Computed values

| Crystal | Space group | Case | Theory | Result | experimental value |
|---|---|---|---|---|---|
| K5PdO2Br | P4/mmm | Cs substituting for K (10-fold site), 1 in 20 | DFT-HSE06 | theoretical widest gap near the Fermi level 1.617 eV; theoretical gap between filled and empty levels 1.617 eV | - |
| Li4Cl3Br | Pm-3m | Mg substituting for Li (next to 6 Cl), 1 in 32 | DFT-HSE06 | theoretical widest gap near the Fermi level 5.288 eV; theoretical gap between filled and empty levels 1.282 eV; net spin moment of the cell 1 μB; largest spin moment on one atom 0.210 μB | - |
| half-Heusler lithium magnesium nitride | - | neutral Li monovacancy (V$_\text{Li}$), supercell of 48 atoms | r²SCAN+rVV10 | theoretical widest gap near the Fermi level 3.046 eV; theoretical gap between filled and empty levels 0.000 eV | undoped LiMgN (alloy, Fm-3m): band gap = 3.3 eV |
| Be$_2$BO$_3$F | R$\bar{3}$c, No. 167 | Si replacing B (Si$_\text{B}$), 1 of 6 replaced | GW (G0W0 from r²SCAN) | theoretical widest gap near the Fermi level 5.061 eV; theoretical gap between filled and empty levels 5.061 eV | - |
| TiGeO$_4$ | Cm, No. 8 | - | DFT-HSE06 | theoretical widest gap near the Fermi level 4.260 eV; theoretical gap between filled and empty levels 4.260 eV | - |
| TiZr$_2$Se$_6$ | - | ultrathin sheet | DFT-HSE06 | theoretical widest gap near the Fermi level 0.911 eV; theoretical gap between filled and empty levels 0.911 eV | - |
| ordered Mg$_{0.5}$Cd$_{0.5}$S | Pmc2$_1$, No. 26 | - | DFT-HSE06 | theoretical widest gap near the Fermi level 3.247 eV; theoretical gap between filled and empty levels 3.247 eV | - |
| MgBeSi2As4 | I-4 | Sb substituting for Si (site 2 of 2), 1 in 16 | DFT-HSE06 | theoretical widest gap near the Fermi level 1.171 eV; theoretical gap between filled and empty levels 0.000 eV | - |